Crystal  Symmetry  System  experimental value  Theory  Remark  Result
M'-LuTaO4  P2/c  biaxially strained by +2.4% in the (100) plane, cell otherwise fixed  unstrained LuTaO4 (M'-type fergusonite, P2/a, P2/c): static permittivity = 16.2 (ceramic, 300 K, infrared reflectivity fit)  DFT-r2SCAN  -  low-frequency dielectric constant 24.4
orthorhombic Pt2CuGa  Fmmm  -  -  DFT-PBEsol  -  DOS within ~0.4 eV of EF 0.254 states/eV per atom
Ag2Al  Cmmm  -  -  DFT (LDA)  -  volume per atom 15.8 Å3/atom
monoclinic SrAuSi2P3  P21/m  -  -  DFT-HSE06  -  ΔEf -0.48 eV atom⁻¹
monoclinic BeCd3Te3S  Cm  at the lattice parameters of BeZn3Te3S  -  DFT-r2SCAN  without LO-TO splitting  highest-frequency Γ mode without LO–TO splitting 653 1/cm
cubic Ti3TaN  Pm-3m  -  -  N12  without LO-TO splitting  highest-frequency Γ mode without LO–TO splitting 597 1/cm
cubic Cu7Si  Fm-3m  -1% uniaxial deformation along [110]  -  DFT-HSE06  -  calculated bandgap 0.00 eV
ZrSn2S4Se2  P3m1  +3% uniaxial strain along [11-20]  -  HSE06+D3(BJ)  -  calculated min. direct gap 1.835 eV; strain-induced change in total energy 7.376 meV/atom; tension-positive uniaxial stress 3.409 GPa
cubic antiperovskite Sr3SiO  -  -  -  SevenNet-l3i5 (machine-learned potential)  -  polycrystalline longitudinal sound velocity 4.381 km s⁻¹; vt (polycrystal) 2.525 km s⁻¹; Debye temperature (elastic) 281.2 K
trigonal Li2BaS2  P-3m1  -  -  DFT-PBEsol  without LO-TO splitting  highest-frequency Γ mode without LO–TO splitting 393 1/cm
orthorhombic Mg2TiO4  Pbam  -  -  DFT-HSE06  -  calculated min. direct gap 4.292 eV; ΔE relative to Fd-3m 62.94 meV/atom
orthorhombic Ga2Al3P3Bi2  Imm2  -  -  DFT-PBEsol  -  wavenumber of the lowest-lying optical phonon at the Brillouin zone centre (negative if imaginary) 34.73 1/cm; mean phonon thermal conductivity κph at a temperature of 300 K 11.05 W/(m K); average κL at room temperature (isotopically pure) 11.10 W/(m K)